First-principles data

HgAg6Cl8 (space group Fm-3m) was studied in DFT-PBEsol, where its atomic volume equals 21.6 Å³ per atom.
Mn2HgS3 (space group Imm2) (spins ferromagnetic) was studied in DFT-r2SCAN, where its maximum site-projected spin moment equals 4.429 μ_B.
B2 TiPt (under 3 GPa pressure) was studied in CHGNet 0.3.0 (machine-learned potential), where its atomic volume equals 15.7 Å³ per atom. In experiments on TiPt (Pm-3m) at ambient pressure, the volume is 16.26 Å³/atom (diffraction).
InCu7O4 (space group P2/m) was studied in MACE-MPA-0 (machine-learned potential), where its atomic volume equals 14.2 Å³ per atom.
Within PET-OMAD-S+D3(BJ) (machine-learned potential), Ga4NPAs2 (space group Aem2) is found to have an E − E(I-4 ordering) of 0.008 meV atom⁻¹.
L12 Pt3Ni (space group Pm-3m) was studied in DFT (LDA) (remark: not the ground state), where its atomic volume equals 13.6 Å³ per atom.
Within PET-OMat-S (machine-learned potential), Ti3VSi8 (space group Amm2) is found to have a lowest zone-centre optic mode frequency (negative when imaginary) of 174.8 cm⁻¹.
Within DFT-PBE, CaBi2O4 (space group R3m) is found to have an atomic volume of 17.8 Å³ per atom.
Within DFT-r2SCAN, a nanosheet of TaNb2Se6 is found to have a WF of 5.10 eV.
Within PET-OMat-S (machine-learned potential), W2ReS6O3 (space group Cmmm) (remark: without LO-TO splitting) is found to have a top zone-centre optical mode of 629 cm⁻¹.
Mn3Pt (space group P6_3/mmc) (uniaxially strained by +4.5% along [1-100], zero transverse strain) was studied in DFT (LDA), where its average nearest-neighbour interatomic distance equals 2.395 angstrom, its smallest first-neighbour distance of manganese equals 2.334 angstrom and its longest Mn bond length in the first coordination shell equals 2.945 angstrom.
Within DFT-r2SCAN, Ge4SnS3Te2 (space group I4mm) is found to have an atomic volume of 25.5 Å³ per atom.
cubic perovskite SrTiO3 (+1% strain applied along the [111] axis) was studied in DFT (LDA), where its length of lattice vector a equals 3.861 angstrom, its density equals 5.295 g/cm³, its average nearest-neighbour interatomic distance equals 2.088 angstrom, its smallest first-neighbour distance of titanium equals 1.930 angstrom, its longest Ti bond length in the first coordination shell equals 1.930 angstrom and its average transverse strain equals -0.250 %. Measurements on unstrained SrTiO3 (Pm-3m) find a density of 5.13 g/cm³ (specific gravity). Measurements on unstrained SrTiO3 (perovskite, Pm-3m) find a = 3.905 Å (298 K).
Within TPSS, CaSrSn2O6 (space group P4/mmm) (remark: doubtful) is found to have a direction-averaged hole mass mh (harmonic mean) of 1.008 m0.
Within DFT-PBEsol, ScP2S4I (space group P4/mmm) is found to have a density of states N(E) averaged over approximately EF ± 0.2 eV of 0.271 states/eV per atom.
Within MACE-MPA-0+D3(BJ) (machine-learned potential), Ga4AsSb3 (space group R3m) (+1.5% biaxial strain in the (0001) plane) is found to have a strain energy of 4.380 meV atom⁻¹ and a direction-averaged in-plane stress σip (positive for tension) of 1.677 GPa.
Within DFT-PBEsol, In2AlGaAs3Sb (space group Amm2) (Amm2 atomic arrangement with 100% mixed pairs) is found to have an E − E(Pmm2 ordering) of 9.044 meV atom⁻¹.
In4Sb3P (space group P-43m) (+0.75% strain applied along the [110] axis) was studied in MACE-MPA-0+D3(BJ) (machine-learned potential), where its lowest zone-centre optic mode frequency (negative when imaginary) equals 39.04 cm⁻¹.
Within DFT-PBEsol, Ni3Sn2Bi2 (space group Cm) (-2% (010) biaxial strain) is found to have an atomic volume of 18.5 Å³ per atom.
Within LDA (VWN), L12 PtCu3 is found to have a density of states N(E) averaged over approximately EF ± 0.2 eV of 0.447 states/eV per atom.
A nanosheet of Ge2PBr (in-plane εxx = εyy = -2%) was studied in MACE-MPA-0 (machine-learned potential), where its strain energy equals 4.393 meV atom⁻¹ and its average in-plane stress (tensile positive) equals -1.721 N/m.
Ga6P5As (space group P3m1) was studied in DFT-PBEsol (remark: doubtful), where its static dielectric constant κ equals 12.7.
Within DFT-PBE, InAuO (space group P4/mmm) is found to have a lowest zone-centre optic mode frequency (negative when imaginary) of -42.33 cm⁻¹.
Within DFT-PBEsol, CoS (space group P6_3/mmc) (under 2 GPa pressure) is found to have a length of lattice vector a of 3.294 angstrom, a unit-cell parameter c of 5.013 angstrom, a density of 6.417 g/cm³ and an average nearest-neighbour interatomic distance of 2.277 angstrom. When CoS (NiAs type, P63/mmc) at ambient pressure is measured, a = 3.37, c = 5.18 Å (composition may deviate from nominal). When CoS (P63/mmc) at ambient pressure is measured, the density is 5.45 g/cm³ (sulfur-rich CoS1+x, x = 0.04-0.13).